When Ag2CoGeSe4 (Pmn21, No. 31) is calculated with HSE06 (remark: not the ground state), the largest spin moment on one atom is 2.597 μB.

When RbPrSe2 (R-3m, No. 166) (+0.8% biaxial strain parallel to (10-10)) is calculated with HSE06, the largest spin moment on one atom is 1.912 μB.

We ran HISS on Pb4MnSe2Te3 (I4mm, No. 107) (remark: not the ground state) and found that its largest spin moment on one atom is 4.700 μB.

When Ni2CrAl3O8 (R-3m) is calculated with HSE06, the largest spin moment on one atom is 2.910 μB.

We ran r²SCAN on MnZnGa4O8 (F-43m, No. 216) (+1% biaxial strain parallel to (111)) and found that its largest spin moment on one atom is 4.467 μB, its energy relative to the unstrained cell is 2.219 meV/atom and its mean in-plane stress, positive in tension is 3.508 GPa.

When CoPtBr6 (C2/m, No. 12) (↑↓↑↓ spin stacking of (001) planes) is calculated with B1WC, the largest spin moment on one atom is 2.553 μB.

When Mn2AlGaN (P4/mmm, No. 123) is calculated with HSE06, the largest spin moment on one atom is 3.692 μB.

When TaMnIr6 (P4/mmm) (spins up-up-down) is calculated with r²SCAN, the largest spin moment on one atom is 3.669 μB.

We ran HSE06 on MgV5O12 (C2) (-1% uniaxial strain along [100]) and found that its largest spin moment on one atom is 2.158 μB, its energy relative to the unstrained cell is 0.391 meV/atom and its uniaxial stress, positive in tension is -0.932 GPa.

When VTiNbS6 (Cm, No. 8) (uniaxial strain ∥ [010]: -0.75%) is calculated with HSE06+D3(BJ), the largest spin moment on one atom is 1.406 μB.

When Co4Si (I4/m) (spins parallel) is calculated with r²SCAN, the largest spin moment on one atom is 1.536 μB.

When SrCaNi4F12 (C2/m) is calculated with PBEsol+U, the largest spin moment on one atom is 1.797 μB.

When NaTi2Cl6 (P-31m, No. 162) is calculated with SCAN, the largest spin moment on one atom is 1.267 μB.

When Nb2MoIrO8 (Imm2, No. 44) is calculated with sX-LDA, the largest spin moment on one atom is 1.142 μB.

We ran HSE06 on Gd2CuO4 (I4/mmm) (-2.4% uniaxial strain along [100], other dimensions held) and found that its largest spin moment on one atom is 6.840 μB.

We ran optPBE-vdW on RbCrSe2 (R-3m, No. 166) (all spins aligned parallel) and found that its largest spin moment on one atom is 3.042 μB.

We ran LDA on Pb2MnWO6 (C2/m) (spins parallel) and found that its largest spin moment on one atom is 4.030 μB.

When CsUAuS3 (Cmcm, No. 63) is calculated with r²SCAN (remark: doubtful: the cell isn't fully relaxed), the largest spin moment on one atom is 2.060 μB.

When NpGa3 (Pm-3m) is calculated with PBEsol+SOC, the largest spin moment on one atom is 3.357 μB and the largest orbital moment on one atom, in size is 2.475 μB. In experiments on it, the ordered moment is 1.56 μB (polycrystal, for Np, 237Np Mössbauer hyperfine field).

When CaMgV4O10 (Amm2, No. 38) is calculated with HLE17, the largest spin moment on one atom is 1.135 μB.

We ran LDA on MnTiCl6 (R-3, No. 148) and found that its largest spin moment on one atom is 4.218 μB.

We ran HSE06 on Li2MnSnSe4 (I-4) (+1.5% biaxial strain in the (110) plane) and found that its largest spin moment on one atom is 4.473 μB.

We ran HSE06 on MnCr2SnSe6 (R3, No. 146) (with the lattice vectors of MnCr2GeSe6) and found that its largest spin moment on one atom is 4.462 μB.

When NiCu3O6 (Cmmm, No. 65) is calculated with HSE06, the largest spin moment on one atom is 1.092 μB.